Calculated properties

crystal, symmetry, functional, remark, heat of formation [eV per atom], expt.
CoSc2, I4/mcm, revPBE, -, -0.24, "formation enthalpy -80.2 kJ/mol, or -0.277 eV per atom (give or take 0.02, by direct synthesis calorimetry)"
KAl3(SO4)2(OH)6, R-3m, r2SCAN+rVV10, -, -2.04, formation enthalpy -5169.7 kJ/mol (298.15 K)
Ag8SiS6, Pna2_1, optB86b-vdW, it relaxed far from the starting structure, -0.21, -
In4Se3, Pnnm, HSE06+D3, -, -0.50, -
Ba2InSbSe5, Cmc21, PBE0, -, -1.35, -
Ag2GeS3, Cmc2_1, rev-vdW-DF2, -, -0.23, "formation enthalpy -198 kJ/mol (298 K, EMF)"
Cr5TlSe8, C2/m, PBEsol, -, -0.49, -
Heusler AlZrPd2, -, r2SCAN, -, -0.83, -
Heusler GaFeCo2, -, optB88-vdW, -, -0.20, "formation enthalpy -103.2 kJ/mol (powder, 298 K, high-temperature direct synthesis calorimetry)"
K3Cr2P3S12, P21/c, r2SCAN0, it relaxed far from the starting structure, -0.97, -
double perovskite WNiBa2O6, -, r2SCAN0, -, -2.75, -
BiAgCs2Cl6 double perovskite, -, SCAN, -, -1.56, -
B1 GdAs, -, PBE+D3, -, -1.57, "formation enthalpy -74.4 kcal/mol, or -1.61 eV/atom (NaCl structure)"
zircon-type VNdO4, -, PBE+D3, -, -3.01, -
rutile NiF2, P4_2/mnm, r2SCANh, -, -2.53, "formation enthalpy -651.4 kJ/mol, or -2.25 eV/atom (298 K)"
Rh2O3, R-3c, HSE06+D3, -, -0.84, Rh2O3 (phase not stated): formation enthalpy -383 kJ/mol (298 K)
MnNa2Ge2Se6, I4/mcm, r2SCAN, -, -0.76, -
CuLaOTe, P4/nmm, r2SCANh, -, -2.15, -
W5B21, P63/m, r2SCAN0, -, -0.23, -
Sn3Lu5, P6_3/mcm, r2SCAN, -, -0.74, -
orthorhombic PbCsBr3, Pnma, r2SCAN, -, -1.50, -
BiRbGeS4, P2_1/c, HSE06, -, -0.69, -
Ag2KSbS4, I-42m, revPBE+D3, -, -0.38, -
Ruddlesden-Popper TiSr2O4, I4/mmm, LAK, -, -3.34, "formation enthalpy -2287.8 kJ/mol (tetragonal, 298 K)"